Computed values

* tetragonal Al4MoNi5 (P4/mmm, tetragonal), ε_biax = +1.5% in the (001) plane: DFT-HSE06 calculated band gap 0.00 eV
* AmBrO, sheet: rev-vdW-DF2+U+SOC calculated band gap 2.06 eV
* tetragonal LaLi2S4Y (I-4m2, tetragonal): DD-r2SCANH calculated band gap 3.52 eV
* orthorhombic C4NbScZr2 (Imma, orthorhombic): DFT-HSE06 calculated band gap 0.00 eV
* H4CrO2Cl2 (C2/m), spins parallel: DFT-r2SCAN calculated band gap 1.20 eV
* Ga2InB2As5 (Imm2): PBEsol+D3 calculated band gap 0.00 eV
* trirutile-type NiO6Ta2: DFT-HSE06 calculated band gap 4.19 eV
* trigonal SeTe7W4 (P3m1, trigonal): r2SCAN+rVV10 calculated band gap 0.61 eV
* CsCaI3 (Cmcm): DFT-HSE06 calculated band gap 4.62 eV
* tetragonal PbSe5Sn4 (I4/m, tetragonal), +2.4% [100] uniaxial strain: DFT (LDA) calculated band gap 0.00 eV
* Lu2S3 (R-3m): r2SCAN+D3(BJ) calculated band gap 2.49 eV; vs experiment: Lu2S3 (corundum, R-3c): band gap = 3.18 eV
* orthorhombic PbSe2Sn (Amm2, orthorhombic): DFT-HSE06 calculated band gap 0.79 eV
* Sc4RuPd2Zn (R-3m): DFT-PBEsol calculated band gap 0.00 eV
* monoclinic I4LiNi (P2/m, monoclinic): HSEsol calculated band gap 0.00 eV
* monoclinic AlBiO3 (C2/m, monoclinic), ε_biax = -2% in the (001) plane: DFT-PBEsol calculated band gap 2.17 eV
* Ca2AgCuS2F2 (P-4m2), on the lattice of Sr2AgCuS2F2: DFT-r2SCAN calculated band gap 1.35 eV
* zircon O4ScV, under uniaxial strain of -3.6% in the [001] direction, other dimensions fixed: r2SCANh calculated band gap 4.09 eV; vs experiment: unstrained O4ScV (I41/amd): optical gap = 3.49 eV (77 K, lowest band of the luminescence excitation spectrum)
* Sc4Pt3Zn (P4/mmm), +1.6% biaxial strain in the (001) plane: DFT-r2SCAN calculated band gap 0.00 eV
* LiYBr4 (P2/m), +2% uniaxial strain along [010]: HSEsol calculated band gap 4.28 eV
* AlN (Fm-3m), -1.5% uniaxial strain along [001]: r2SCANh calculated band gap 6.18 eV; vs experiment: unstrained AlN (phase not stated): band gap = 6.2 eV (extrapolated to 0 K, Varshni fit)
* tetragonal MgScSi6 (P4/mmm, tetragonal): LAK calculated band gap 0.00 eV
* tetragonal Ba2Fe2O5 (P4/mmm, tetragonal), +−+− spin arrangement: PBEsol+U calculated band gap 0.98 eV
* orthorhombic perovskite CdO3Sn: DFT-HSE06 calculated band gap 2.53 eV; vs experiment: band gap = 3.0 eV (powder)
* monoclinic AlGeLiO6Si (P2, monoclinic), ε_biax = +0.5% in the (010) plane: PBE0 calculated band gap 7.01 eV
* monoclinic CaCl2HgO2Pb (Cm, monoclinic): AM05 calculated band gap 2.74 eV
* monoclinic AlInO2 (Cm, monoclinic): B1WC calculated band gap 1.71 eV
* rhombohedral AlCOY (R-3m, rhombohedral): DFT-PBEsol calculated band gap 0.53 eV
* monoclinic Ge4NiPd2Pt (Pm, monoclinic): DFT-r2SCAN calculated band gap 0.00 eV
* TaRh3Co3Al (Amm2), +2.25% shear strain between [001] and [010]: TPSS calculated band gap 0.00 eV
* rhombohedral BeCd3STe3 (R3m, rhombohedral): HISS+SOC calculated band gap 1.90 eV
* rhombohedral Hg3Mg2SSe4 (R3m, rhombohedral): DFT-HSE06 calculated band gap 0.68 eV
* BaZnO2 (P4/nmm): DFT-r2SCAN calculated band gap 2.48 eV